Computed values

| Compound | Symmetry | Case | Method | V/N [A^3/atom] | experimental value |
|---|---|---|---|---|---|
| TmNi4P2 | P42/mnm | - | PBE | 12.7 | - |
| Ge3Si3N8 | C2 | -1% biaxial strain in the (010) plane | PBEsol | 10.3 | - |
| trigonal GaB5N5P | #156 | - | r²SCAN+D3(BJ) | 9.3 | - |
| wurtzite BN | - | +2% strain applied along the [11-20] axis | PET-OMAD-S (machine-learned potential) | 6.0 | unstrained BN (F-43m): volume 5.91 Å³/atom (diffraction) |